We ran r2SCAN+D3 on calcite-type NiCO3 (remark: D3 may have made this false) and found that its lattice parameter a is 4.585 Å and its c-axis lattice parameter is 14.563 Å. Experiment gives NiCO3 (R-3c) a = 4.598, c = 14.723 Å (calcite type, 299 K, X-ray diffraction). We ran RPBE on cristobalite-like BPO4 and found that its high-frequency dielectric constant is 2.57. In experiments on BPO4 (I-4), the electronic permittivity is 2.7 (tetragonal I-4, single crystal, in the basal plane, 300 K, FTIR reflectivity). We ran optB88-vdW on LuNi [Pnma] and found that its lattice parameter a is 6.853 Å, its lattice parameter b is 4.074 Å and its c-axis lattice parameter is 5.305 Å. When chalcopyrite ZnGeAs2 is calculated with rVV10, the single-crystal elastic constant C33 is 87.9 GPa, the single-crystal elastic constant C44 is 45.7 GPa and the single-crystal elastic constant C66 is 44.7 GPa. We ran revPBE+D3 on zinc-blende CdS and found that its aggregate shear modulus is 13.9 GPa, its tensile modulus (isotropic) is 38.7 GPa, its isotropic transverse contraction ratio is 0.391, its single-crystal elastic constant C11 is 68.2 GPa, its single-crystal elastic constant C12 is 54.3 GPa and its single-crystal elastic constant C13 is 54.3 GPa. In the lab, CdS (hexagonal, P63mc) shows a shear modulus of 15 GPa (polycrystal, 293 K), a Young's modulus of 42 GPa (polycrystal, 293 K) and a Poisson's ratio of 0.38 (polycrystal, 293 K). When monoclinic W18O49 is calculated with revTPSS, the lattice parameter a is 14.121 Å, the lattice parameter b is 3.803 Å, the c-axis lattice parameter is 17.792 Å and the unit cell parameter beta is 110.62 deg. Experiment gives it a = 18.318, b = 3.783, c = 14.028 Å (diffraction structure refinement, on the paper's own axes). When LiCaAlF6 [P-31c] is calculated with DFT-LDA, the calculated lowest direct bandgap is 8.01 eV. In experiments on it, the band gap is 12.65 eV (single crystal, synchrotron VUV reflection and luminescence excitation spectra). When filled skutterudite CeFe4P12 is calculated with revTPSS, the Ce spin magnetic moment ms is 0.00 μB. We ran BLYP on NaYbP2S6 [P-1, No. 2] and found that its lattice parameter a is 7.192 Å, its lattice parameter b is 7.400 Å, its c-axis lattice parameter is 9.781 Å, its lattice angle α is 85.48 deg, its unit cell parameter beta is 86.15 deg and its lattice angle γ is 87.39 deg. When orthorhombic ZnSb [Pbca] is calculated with r2SCAN, corrected for spin-orbit coupling, the formation energy from the elements is -0.1 eV per atom. Measurements on ZnSb (Pbca) find a formation enthalpy of -3.5 kcal/mol (298 K). We ran HSE06 hybrid DFT on BaFeF4 [Cmc2_1, No. 36] (on the r2SCAN+rVV10 structure) (remark: on the structure from r²SCAN+rVV10, of the electrons alone, at long wavelengths) and found that its optical index n is 1.55 and its birefringence is 0.0366. When sylvanite AgAuTe4 is calculated with HSE06 hybrid DFT, the lattice parameter a is 9.018 Å, the lattice parameter b is 4.657 Å, the c-axis lattice parameter is 10.143 Å and the unit cell parameter beta is 123.80 deg. In the lab, it shows b = 4.478 Å (X-ray structure refinement, on the paper's own axes). When sphalerite-type CdSe is calculated with PBE0, the lattice parameter a is 6.138 Å. When CdSe (F-43m) is measured, a = 6.05 Å (β (cubic)). We ran PBEsol+U on NiO [Fm-3m] (remark: on the crystal relaxed again in that) and found that its high-frequency dielectric constant is 5.35. Experiment gives it an electronic permittivity of 5.7 (298 K). When matlockite-type BiOCl is calculated with r2SCAN meta-GGA (remark: without LO-TO splitting), the highest Γ-point phonon frequency is 487 1/cm. We ran DFT (PBE) on V5Ge3 [I4/mcm, No. 140] and found that its lattice parameter a is 9.576 Å and its c-axis lattice parameter is 4.843 Å. As measured, it has a = 9.55, c = 4.83 Å (W5Si3 type).